First-principles data

crystal & space group & system & theory & remark & result & experiment \\
\hline
fluorite-type lutetium dihydride & - & biaxially strained by -0.75% in the (110) plane & r²SCAN+D3(BJ) & - & calculated energy gap 0.00 eV & unstrained LuH2 (cubic fluorite, Fm-3m): band gap = 0 eV (metallic, no gap) \\
ordered W0.5Mo0.5S2 & P-6m2 & biaxially strained by -2.4% in the (0001) plane & vdW-DF & - & mean atomic volume 19.0 Å3/atom & - \\
PtCo3Si4 & R3 & - & GGA-PBE & - & cell parameter a 6.413 Å; lattice constant c 7.958 Å; calculated density 8.509 g/cm^3; mean NN distance 2.364 Å & - \\
Co8Ta3Ti & P-4m2 & - & GGA-PBE & doubtful: the run may have ended in a false, metastable or unconverged electronic or spin state & electronic density of states near the Fermi level (within about 0.4 eV) 1.414 states/eV per atom; maximum local spin moment 0.000 μB & - \\
Al2TiScO6 & I-42m & P = 5 GPa & r²SCAN & - & maximum local spin moment 0.918 μB & - \\
CrRb2Ge3O9 & R3 & - & PBE+U & - & enthalpy of formation -2.12 eV per atom & - \\
high quartz (silica) & - & shear strain of +2.25% between the [1-100] and [11-20] directions & HSE06@PBE & - & calculated smallest direct gap 7.674 eV & unstrained SiO2 (P42/mnm): optical gap = 8.75 eV (single crystal, 290 K, optical absorption threshold) \\
CSiO4 & P2_1 & - & MACE-MPA-0 (machine-learned potential) & - & modulus of rigidity (Hill average) 42.73 GPa; Hill-averaged Young's modulus 102.9 GPa & - \\
Sn2PbCaO6 & Amm2 & - & WC & doubtful: it includes the strain energy of another functional's geometry & enthalpy of formation -1.80 eV per atom & - \\
MoWS3Se & Cm & biaxially strained by -3% in the (100) plane & GFN1-xTB (tight binding) & - & hole effective mass mh* harmonically averaged over directions 1.701 m_e & - \\
In2AlGa3N6 & P31m & - & GGA-PBEsol & - & cell parameter a 5.692 Å; lattice constant c 5.333 Å; calculated density 6.101 g/cm^3; mean NN distance 1.950 Å & - \\
Sn4Ta3Zr3 & Amm2 & - & PET-OMat-S (machine-learned potential) & without LO-TO splitting & highest Γ-point phonon frequency 235 1/cm & - \\
platinum diselenide & - & 2D slab & GGA-PBEsol & - & ionization potential (IP) 5.72 eV & - \\
TaTi2C3 & Immm & +6.75% shear strain between [001] and [100] & GGA-PBE & - & calculated energy gap 0.00 eV & - \\
BaCaHf2O6 & Amm2 & - & LDA & - & enthalpy of formation -3.64 eV per atom & - \\
Co5Rh2Ru2Ta3 & Pmm2 & - & MACE-MPA-0 (machine-learned potential) & - & enthalpy of formation -0.29 eV per atom & - \\
NbPCl & R3m & - & LDA & - & enthalpy of formation -0.83 eV per atom & - \\
Ba4MnO5 & I4/m & - & PBE+U & - & maximum local spin moment 4.620 μB & - \\
ReSTe & P6_3mc & - & PBE+D3(BJ) & - & electronic density of states near the Fermi level (within about 0.2 eV) 0.775 states/eV per atom; modulus of rigidity (Hill average) 33.78 GPa; Hill-averaged Young's modulus 84.92 GPa; stiffness matrix element C11 143.3 GPa; stiffness matrix element C12 27.57 GPa; stiffness matrix element C13 34.81 GPa & - \\
niobium diselenide & - & 2D slab, +0.5% in-plane uniaxial strain perpendicular to the shortest lattice vector & r²SCAN & - & WF 5.68 eV & - \\
TiZnCu2Se4 & I-42m & - & GGA-PBEsol & - & enthalpy of formation -0.55 eV per atom & - \\
NbTaCu2O6 & R3 & P = 6 GPa & GGA-PBEsol & - & electron effective mass m* 0.54 m_e & - \\
hcp platinum & P6_3/mmc & biaxially strained by +3% in the (0001) plane & MACE-MPA-0 (machine-learned potential) & without LO-TO splitting & highest Γ-point phonon frequency 152 1/cm & - \\
FeI2 & - & sheet & WC & - & WF 4.80 eV & - \\